Computed values

Al3 As1 Ga1 Sb3 (P3m1, No. 156), +2.4% [0001] uniaxial strain by DFT-PBEsol -> V/N 28.1 A^3/atom
Nb1 Sc1 Sn1 (P4/nmm, No. 129) by r2SCAN+D3(BJ) -> V/N 21.3 A^3/atom
Al3 Rh1 S6 (R-3, No. 148), +0.8% [0001] uniaxial strain by PET-OMat-S (machine-learned potential) -> V/N 17.9 A^3/atom
Ca2 O7 Sr1 Ti2 (I4/mmm, No. 139) by DFT (r2SCAN) -> V/N 12.2 A^3/atom
Ir2 Nb5 Ta1 (I4/mmm, No. 139) by PET-OMat-S (machine-learned potential) -> V/N 17.4 A^3/atom
ZnAsP (C2) by PET-MAD-S 1.6 (machine-learned potential) -> V/N 20.1 A^3/atom
Fe1 Ir2 Ni1 (I-4m2, No. 119) by PET-OMat-S (machine-learned potential) -> V/N 13.0 A^3/atom
Bi1 Ge1 I1 O2 (I4mm, No. 107) by AM05 -> V/N 20.3 A^3/atom
Al1 Cu1 La4 (P4/mmm, No. 123) by BEEF-vdW -> V/N 30.0 A^3/atom
Be1 Na2 S4 Sn1 (I-4, No. 82) by optB88-vdW -> V/N 22.5 A^3/atom
wurtzite zinc oxide by r2SCAN+D3(BJ) -> V/N 11.7 A^3/atom; vs lab value: volume 11.90 Å³/atom (293 K, diffraction)
gamma-cesium lead iodide, -0.8% [100] uniaxial strain by DFT-PBEsol -> V/N 43.6 A^3/atom; vs lab value: unstrained CsPbI3 (Pnma): volume 47.46 Å³/atom (295 K, diffraction)
As1 Ba1 Mo1 O6 (P312, No. 149) by DFT-PBEsol (remark: doubtful) -> V/N 14.4 A^3/atom
Cu4 S4 Ti1 (I-42m, No. 121) by AM05 -> V/N 16.9 A^3/atom
As1 In4 P2 Sb1 (I-4, No. 82) by DFT (r2SCAN) -> V/N 28.6 A^3/atom
Al1 Ga2 In2 P5 (Imm2, No. 44) by DFT-PBEsol -> V/N 22.2 A^3/atom
O8 Sn1 Ti3 (P-43m, No. 215) by HSE12s+SOC -> V/N 9.5 A^3/atom
Co3 Cu8 Ni1 (P-3m1, No. 164) by DFT (r2SCAN) -> V/N 11.2 A^3/atom
Al1 Mo3 V4 (Fmmm, No. 69) by r2SCAN+rVV10 -> V/N 14.2 A^3/atom
NaAlSi (P63/mmc) by r2SCAN+D3(BJ) -> V/N 22.7 A^3/atom; vs lab value: NaAlSi (P4/nmm): volume 21.03 Å³/atom (diffraction)
As4 Be2 Ge1 Si1 (I-4, No. 82) by BEEF-vdW -> V/N 20.0 A^3/atom
La1 Pt2 Y1 (Amm2, No. 38), (001)-plane biaxial strain: +0.8% by DFT-PBEsol -> V/N 23.1 A^3/atom
C4 Co4 Lu3 Y1 (I-42m, No. 121) by DFT (r2SCAN) -> V/N 14.4 A^3/atom
B2 C1 Se1 (I-42d, No. 122) by SevenNet-l3i5 (machine-learned potential) -> V/N 10.1 A^3/atom
NbSiSb (P4/nmm) by DFT (r2SCAN) -> V/N 18.3 A^3/atom
Al1 B1 Ga2 Sb4 (P3m1, No. 156), (0001)-plane biaxial strain: -1% by DFT-PBEsol -> V/N 25.5 A^3/atom
Ba1 Li1 Sb1 (P-6m2, No. 187) by DFT (r2SCAN) -> V/N 32.3 A^3/atom; vs lab value: Ba1 Li1 Sb1 (P63/mmc): volume 31.22 Å³/atom (293 K, diffraction)
yttrium monosilicide (P21/m, No. 11) by DFT (LDA) -> V/N 20.5 A^3/atom
Ca2BiInS5 (Cmc21) by PET-MAD-S 1.6 (machine-learned potential) -> V/N 23.8 A^3/atom
Cs1 Sc1 Te2 (C2/c, No. 15) by DFT-PBEsol -> V/N 43.2 A^3/atom
In3 Ni2 (P-3m1, No. 164) by r2SCAN+rVV10 -> V/N 17.4 A^3/atom; vs lab value: volume 17.65 Å³/atom (diffraction)
SrInGeH (P3m1) by DFT (r2SCAN) -> V/N 21.9 A^3/atom